Computed values

Q: What does GFN1-xTB (tight binding) give for SiC11 (P-6m2) (remark: without LO-TO splitting)?
A: The highest optical phonon frequency at Γ is 2183 cm^-1.

Task: estimate the PET-OMat-S (machine-learned potential) result for ZrNb4N5 (I4/mmm) (remark: without LO-TO splitting).
Answer: highest optical phonon frequency at Γ 568 cm^-1

Q: What does PBE give for HgZnTe2 (P3m1) (remark: without LO-TO splitting)?
A: The highest optical phonon frequency at Γ is 162 cm^-1.

Task: estimate the GFN1-xTB (tight binding) result for AlB3N2P2 (P-6m2) (remark: without LO-TO splitting).
Answer: highest optical phonon frequency at Γ 939 cm^-1

Task: estimate the vdW-DF-cx result for InGaS2 (P-6m2) (remark: without LO-TO splitting).
Answer: highest optical phonon frequency at Γ 341 cm^-1

Q: What does PET-OMat-S (machine-learned potential) give for tetragonal SiS2 (I-42d) (-0.75% biaxial strain in the (001) plane) (remark: without LO-TO splitting)?
A: The highest optical phonon frequency at Γ is 528 cm^-1.
In experiments on unstrained SiS2 (bulk chain structure of edge-sharing tetrahedra, Ibam), the highest zone-centre phonon is 630 cm⁻¹ (Raman).

Task: estimate the MACE-MPA-0 (machine-learned potential) result for HfNbN2 (P3m1) (remark: doubtful: it relaxed to a cell whose proportions differ from the given one's by over 8%; without LO-TO splitting).
Answer: highest optical phonon frequency at Γ 469 cm^-1

Task: estimate the PBE+D3(BJ) result for trigonal Te (remark: without LO-TO splitting).
Answer: highest optical phonon frequency at Γ 127 cm^-1
In experiments on it, the highest zone-centre phonon is 140 cm⁻¹ (trigonal, 300 K, Raman scattering).

Task: estimate the LDA result for InGaPSb (Pmm2) (-1% biaxial strain in the (001) plane) (remark: without LO-TO splitting).
Answer: highest optical phonon frequency at Γ 315 cm^-1

Q: What does PBEsol give for L10 NiFe (P4/mmm) (-4.5% biaxial strain in the (001) plane) (remark: without LO-TO splitting)?
A: The highest optical phonon frequency at Γ is 309 cm^-1.

Q: What does r2SCAN give for SiGe7 (P-43m) (+2% biaxial strain in the (110) plane) (remark: without LO-TO splitting)?
A: The highest optical phonon frequency at Γ is 380 cm^-1.

Q: What does MACE-MPA-0 (machine-learned potential) give for coesite (SiO2) (C2/c) (-4.5% biaxial strain in the (001) plane) (remark: without LO-TO splitting)?
A: The highest optical phonon frequency at Γ is 1292 cm^-1.
Measurements on unstrained SiO2 (P42/mnm) find a highest zone-centre phonon of 966.2 cm⁻¹ (Raman).